Computed values

tantalum tungsten boride (TaWB) (Cmcm, #63) by HSE06 => average volume per atom 12.8 Å3/atom
Ag4Si (Cmmm) by HSE03 => average volume per atom 18.2 Å3/atom
Rb2K2Sr3CaBi4 (Fmm2, #42) by r2SCAN+D3(BJ) => average volume per atom 44.7 Å3/atom
intermetallic AuPd (I41/amd, #141) by MACE-MPA-0 (machine-learned potential) => average volume per atom 16.7 Å3/atom
SnSTe (P63mc), +2% uniaxial strain along [1-100] by rVV10 => average volume per atom 27.8 Å3/atom
Al (Pm-3n, #223) by HSE06 => average volume per atom 16.7 Å3/atom [expt.: Al (Fm-3m): volume = 16.41 Å³/atom (diffraction)]
lanthanum yttrium lutetium oxide (LaY2LuO6) (P3m1, #156), (0001) in-plane biaxial strain of -1.5% by HSE06 => average volume per atom 13.8 Å3/atom
intermetallic Fe4Pt5 (I4/mmm, #139) by HISS => average volume per atom 14.7 Å3/atom
CsKRb2Br4F4 (Amm2, #38) by SevenNet-0 (machine-learned potential) => average volume per atom 29.1 Å3/atom
ordered Sn0.25Si0.75 (R-3m, #166), (0001) in-plane biaxial strain of -3% by HSE12s => average volume per atom 22.3 Å3/atom
Hg3SSeTe (Cm, #8) by GGA-PBEsol => average volume per atom 29.4 Å3/atom
intermetallic TiW (Cmmm, #65) by r²SCAN => average volume per atom 16.0 Å3/atom